Simulation summary

We ran HSE06+D3(BJ) on the (110) facet of zinc-blende HgSe (15.5 Å thick film) and found that its computed smallest direct gap is 0.685 eV. Experimentally, bulk HgSe (F-43m) has a band gap of 0.0 eV (zero-gap material).

We ran HSE06@PBE on the (001) surface of rock-salt CaSe in Fm-3m (14.7 Å film) and found that its computed smallest direct gap is 3.317 eV. Experimentally, bulk CaSe (NaCl structure, Fm-3m) has a smallest direct gap of 4.9 eV (2 K, at X).

When an ultrathin sheet of 2H-PbI2 (2 ML) is calculated with PBE0@PBE, the computed smallest direct gap is 3.868 eV. Experimentally, bulk PbI2 (P-3m1) has a band gap of 2.5 eV (earlier measurements by other methods).

When PbBrI in R3m is calculated with rev-vdW-DF2, the computed smallest direct gap is 2.353 eV.

When an ultrathin sheet of BiSbSe2Te in #160 (layer count 1) is calculated with r2SCAN+rVV10, the computed smallest direct gap is 1.341 eV. In experiments on bulk BiSbSe2Te (tetradymite solid solution, R-3m), the band gap is 0.3 eV (77 K, scanning tunneling spectroscopy).

When the (100) facet of IrSbTe in #29 (9.6 Å thick film) is calculated with HSE06@PBE (remark: doubtful: the step to a band edge, which was taken from another method's bands, may not hold here), the computed smallest direct gap is 0.712 eV.

When the (11-20) surface of Ga4AlP2As3 in R3m (5.9 Å film) is calculated with LDA, the computed smallest direct gap is 0.386 eV.

We ran HSE06@PBE on the (101) facet of Bi2O2Se in #139 (11.2 Å thick film) and found that its computed smallest direct gap is 2.216 eV.